First-principles data

When hexagonal W3Co2Al3 [#189] is calculated with DFT (PBEsol), the volume is 14.1 Å3/atom.

We ran DFT (PBEsol) on tetragonal Hf4NbFe5 [#123] (treated as non-magnetic) and found that its volume is 14.6 Å3/atom.

We ran r2SCAN meta-GGA on AlCu7 [P2/m] and found that its volume is 11.8 Å3/atom.

When HgSn2Se3 [I4/mmm] is calculated with SCAN, the volume is 25.8 Å3/atom.

We ran mBEEF on rhombohedral Sr2PtAl [#160] ((0001) plane strained biaxially by +2.4%) and found that its volume is 34.9 Å3/atom.

When rhombohedral MgAlInHfO6 [#146] is calculated with DFT (PBEsol), the volume is 11.0 Å3/atom.

We ran SevenNet-l3i5 (machine-learned potential) on tetragonal Rh8Au [#139] and found that its volume is 14.6 Å3/atom.

We ran DFT (PBEsol) on tetragonal Li2CaZrAs4 [#99] ((110) plane strained biaxially by +0.75%) and found that its volume is 18.8 Å3/atom.

We ran GFN1-xTB (tight binding) on hexagonal Co3Si [#194] (under uniaxial strain of +1.5% in the [1-100] direction) and found that its volume is 10.5 Å3/atom.

When huanzalaite (MgWO4) ((001) plane strained biaxially by -0.5%) is calculated with DFT (PBEsol), the volume is 10.9 Å3/atom. In experiments on unstrained MgWO4 (P2/c), the volume is 10.98 Å³/atom (diffraction).

We ran r2SCAN meta-GGA on orthorhombic TaCu6Al5 [#65] and found that its volume is 13.4 Å3/atom.

When trigonal Y2Pt3PdZn2 [#156] is calculated with PET-OMAD-S (machine-learned potential), the volume is 18.1 Å3/atom.

When In2GaBN4 [I-42m] is calculated with DFT (PBEsol), the volume is 11.5 Å3/atom.

We ran r2SCAN meta-GGA on tetragonal TiGeSe [#129] (under uniaxial strain of +0.5% in the [100] direction) and found that its volume is 17.1 Å3/atom.

We ran r2SCAN meta-GGA on orthorhombic LiCuS [#63] and found that its volume is 14.7 Å3/atom.

When orthorhombic PtSn4 [#68] is calculated with SevenNet-l3i5 (machine-learned potential), the volume is 24.8 Å3/atom. Experimentally, PtSn4 (Ccce) has a volume of 23.39 Å³/atom (diffraction).

When monoclinic B2Br3I3 [#6] (6 GPa) is calculated with MACE-MPA-0+D3(BJ) (machine-learned potential), the volume is 26.9 Å3/atom.

When orthorhombic V3GeN [#63] ((001) plane strained biaxially by +2.4%) is calculated with DFT (PBEsol), the volume is 11.9 Å3/atom.

When orthorhombic AgNCO [#63] (4 GPa) is calculated with r²SCAN+D3(BJ), the volume is 12.8 Å3/atom.

We ran PET-OMAD-S (machine-learned potential) on monoclinic ZnPbHg6Se8 [#6] and found that its volume is 28.9 Å3/atom.

We ran PET-OMat-S (machine-learned potential) on tetragonal MgMnCu4Zn2 [#123] ((100) plane strained biaxially by -1.5%) and found that its volume is 13.2 Å3/atom.

We ran r2SCAN meta-GGA on orthorhombic Ta3Cr5 [#65] (under uniaxial strain of +1.5% in the [010] direction) and found that its volume is 13.9 Å3/atom.

We ran r2SCAN meta-GGA on orthorhombic BaAgPbGa2 [#44] and found that its volume is 25.9 Å3/atom.

We ran MACE-MPA-0 (machine-learned potential) on Mg2HgZnS4 [P3m1] and found that its volume is 23.4 Å3/atom.

We ran r2SCAN meta-GGA on orthorhombic CsCrS2 [#71] and found that its volume is 31.0 Å3/atom.

When trigonal Fe2Al [#164] is calculated with PET-OMat-S (machine-learned potential), the volume is 12.3 Å3/atom.

We ran r2SCAN meta-GGA on D8m W5Si3 ((110) plane strained biaxially by +0.8%) and found that its volume is 14.4 Å3/atom.

When tetragonal FeNi2Ga [#123] is calculated with DFT-LDA, the volume is 10.9 Å3/atom.

We ran r2SCAN meta-GGA on monoclinic Mo4Rh8Co3Ir [#8] and found that its volume is 13.6 Å3/atom.

When cubic CsYbF3 [#221] is calculated with r²SCAN+rVV10, the volume is 17.1 Å3/atom.

When tetragonal CaCo2AsP [#107] is calculated with HSE06 hybrid DFT (remark: doubtful), the volume is 15.0 Å3/atom.

When monoclinic C12H20CoN2O12 [#12] (1.5 GPa) is calculated with r²SCAN+rVV10, the volume is 8.4 Å3/atom. Measurements on C12H20CoN2O12 (C2/m) at ambient pressure find a volume of 9.18 Å³/atom (293 K, diffraction).